First-principles data

1. Ir₉Rh₃Fe₄ in Pm3̄n, no. 223: r2SCAN heat of formation -0.10 eV/atom
2. SnBi₂CaO₈ in C2/m, no. 12: r2SCAN crystal density 7.20 g/cm³, energy above the lowest-energy combination of other phases 56 meV/atom, cohesive energy (E_coh) 4.27 eV/atom
3. MoSnHfTe₆ in P1, no. 1: PET-MAD, harmonic, on a structure that the potential relaxed and DFT didn't wavenumber of the lowest-lying q = 0 optical phonon computed with an ML potential (negative for an unstable mode) 1 1/cm, ML-potential frequency of the top Gamma-point phonon excluding the LO shift 287 1/cm, lowest vibrational wavenumber among modes that double the unit cell (machine-learned force field, negative when imaginary) -1 1/cm, phonon ω_max (MLIP) 287 1/cm
4. AlYSr₂O₅ in Ima2, no. 46: r2SCAN heat of formation -3.35 eV/atom
5. TlAgCd2Te3 in P63/mmc, (10-10) surface: r²SCAN+rVV10 γ_surf 0.31 J m⁻²
6. SnHfCoO₆ in P2₁2₁2₁, no. 19: r²SCAN+U+rVV10 cell volume per atom 10.9 Å^3/atom
7. GaScLi₂ in F4̄3m, no. 216: r2SCAN magnetic moment per atom 0.00 Bohr magnetons per atom
8. Cu4Bi2O in P-1: r²SCAN+rVV10 heat of formation -0.25 eV/atom
9. NbBe12 in I4/mmm: r2SCAN heat of formation -0.16 eV/atom; vs lab value: formation enthalpy -125.52 kJ/mol, or -0.10007 eV/atom (298.15 K)
10. Cu₃Ru₂ in Immm, no. 71: r2SCAN crystal density 10.33 g/cm³, energy above the lowest-energy combination of other phases 316 meV/atom, cohesive energy (E_coh) 4.54 eV/atom, density of states at the Fermi level 0.77 per eV per atom
11. zinc aluminum sulfide in P2₁, no. 4: DD-r²SCANH with spin-orbit coupling DD-r2SCANH minimum direct gap minus fundamental gap 0.05 eV
12. Mn₂NbTi in Fm3̄m, no. 225: r2SCAN heat of formation -0.07 eV/atom
13. NaRuO₆H₆ in R3̄, no. 148: HSE06 theoretical E_g (direct) 2.50 eV
14. VHfO₃ in Pnma, no. 62: r²SCAN+U bulk modulus B_0 147 GPa
15. nickelous oxide in P6₃/mmc, no. 194: HSE06 magnetic moment per atom 0.00 Bohr magnetons per atom
16. calcium carbodiimide in R3̄m, no. 166: GW (G₀W₀@r²SCAN) theoretical band gap 5.93 eV
17. TcMgSr₃O₆ in R3̄c, no. 167: HSE06 theoretical E_g (direct) 3.38 eV
18. Sc4Mn in C2/m, double counting: fixed, bands: r2scan, kelvin: 600: r²SCAN+DMFT at 600 K with a fixed double counting magnetic-ion share of the DMFT DOS at the gap edge where that share is smaller (0 if gapless or if a wide band sets the gap) 0.00 %
19. Co₄Nb₅Ge in C2/m, no. 12: r2SCAN (remark: the magnetic order is undecided) maximum on-site magnetic moment 1.82 Bohr magnetons, saturation magnetisation μ_0M_s 0.71 T, unsigned degree of spin polarisation at E_F 34 %
20. Co₄LaCa₃N₄ in P4̄2m, no. 111, double counting: fixed, bands: r2scan, kelvin: 600: r²SCAN+DMFT at 600 K with a fixed double counting magnetic-ion share of the DMFT DOS at the gap edge where that share is smaller (0 if gapless or if a wide band sets the gap) 0.00 %
21. Ti2RuO in P4/nmm: r2SCAN cell volume per atom 13.0 Å^3/atom
22. Al₃P₃N₈ in P4₃32, no. 212: HSE06 cell volume per atom 8.5 Å^3/atom
23. SnSrCs₂I₆ in P2₁/c, no. 14: r2SCAN energy above the lowest-energy combination of other phases 11 meV/atom, cohesive energy (E_coh) 2.88 eV/atom
24. Al₂MgSiN₄ in Pc, no. 7: r2SCAN heat of formation -1.48 eV/atom
25. Pd₂NbYSe₅ in C2/m, no. 12: r²SCAN+rVV10 crystal density 6.77 g/cm³, energy above the lowest-energy combination of other phases 181 meV/atom, cohesive energy (E_coh) 4.64 eV/atom, density of states at the Fermi level 0.39 per eV per atom
26. CuMoCa₂ in Pmma, no. 51: r2SCAN theoretical band gap 0.00 eV
27. Ba5Zr2P3 in P-1: r2SCAN (remark: the magnetic order is undecided) maximum on-site magnetic moment 0.07 Bohr magnetons, saturation magnetisation μ_0M_s 0.01 T, unsigned degree of spin polarisation at E_F 3 %
28. LaMgNiN3 in P-1: r2SCAN crystal density 4.82 g/cm³, energy above the lowest-energy combination of other phases 55 meV/atom, cohesive energy (E_coh) 4.84 eV/atom
29. NbMgRbO₄ in Pna2₁, no. 33: HSE06 theoretical E_g (direct) 5.92 eV
30. BiSr₄SbTe in I2₁2₁2₁, no. 24: r²SCAN+rVV10 theoretical band gap 1.64 eV
31. magnesium telluride in P6₃/mmc, no. 194: r²SCAN+rVV10 cell volume per atom 26.0 Å^3/atom; vs lab value: MgTe (P63mc): volume 33.00 Å³/atom (diffraction)
32. CuNb₅B₃ in Pm, no. 6: r2SCAN cell volume per atom 13.0 Å^3/atom